Computed values

When a neutral N vacancy (site 2 of 3) in Zr5TiN6 [P-3m1] (36-atom cell) is calculated with PBEsol, the average DOS within approximately ±0.4 eV of the Fermi level is 0.360 states/eV per atom.
We ran HSE06 on neutral As on the Rh site in RhZrAs [P31m] (27-atom cell) (remark: doubtful: the average over energy may be far from the value at the Fermi level itself, and can even change the other way) and found that its average DOS within approximately ±0.4 eV of the Fermi level is 0.361 states/eV per atom.
We ran PBEsol on Al₃CuTi₂ [P6₃/mmc] and found that its average DOS within approximately ±0.4 eV of the Fermi level is 0.817 states/eV per atom, its spin polarisation near the Fermi level is -4.91 % and its largest local magnetic moment (spin contribution) is 0.209 μ_B.
When Ba2FeWO6 [Fm-3m] is calculated with MS1, the average DOS within approximately ±0.4 eV of the Fermi level is 0.263 states/eV per atom, the spin polarisation near the Fermi level is -99.84 % and the largest local magnetic moment (spin contribution) is 3.802 μ_B. As measured, Ba2FeWO6 (I4/m) has an ordered moment of 3.49 μB (for Fe, 10 K, neutron powder diffraction).
We ran rMS-RPBEl on In3Se4 [Fd-3m] and found that its average DOS within approximately ±0.4 eV of the Fermi level is 0.328 states/eV per atom.
When a neutral Cu vacancy defect (4-fold site) in covellite copper monosulfide [P6₃/mmc] (36-atom cell) is calculated with WC, the average DOS within approximately ±0.4 eV of the Fermi level is 0.378 states/eV per atom.
We ran PBEsol on a neutral Br vacancy defect in MoCs₂Br₆ [Fm3̄m] (36-atom cell) and found that its average DOS within approximately ±0.4 eV of the Fermi level is 0.408 states/eV per atom, its spin polarisation near the Fermi level is 99.77 %, its total spin moment per cell is 9 μ_B and its largest local magnetic moment (spin contribution) is 1.688 μ_B.
We ran HSE06 on CaCuO2 [P4/mmm] and found that its average DOS within approximately ±0.4 eV of the Fermi level is 0.117 states/eV per atom.
When a neutral Si vacancy defect (9-fold site) in Cu₄Hf₃Si₄ [C2/m] (33-atom cell) is calculated with PBEsol, the average DOS within approximately ±0.4 eV of the Fermi level is 0.394 states/eV per atom.
We ran LAK on Al₂Ag₂PtPdY₆Mg₆ [P6̄] and found that its average DOS within approximately ±0.4 eV of the Fermi level is 0.647 states/eV per atom.
We ran r2SCAN on neutral Co on the Nb site in Co₇Nb [Fm3̄m] (32-atom cell) and found that its average DOS within approximately ±0.4 eV of the Fermi level is 0.800 states/eV per atom, its spin polarisation near the Fermi level is -55.79 %, its total spin moment per cell is 44.8 μ_B and its largest local magnetic moment (spin contribution) is 2.070 μ_B.
When WRuCu2Al6 [C2] is calculated with r2SCAN, the average DOS within approximately ±0.4 eV of the Fermi level is 0.441 states/eV per atom.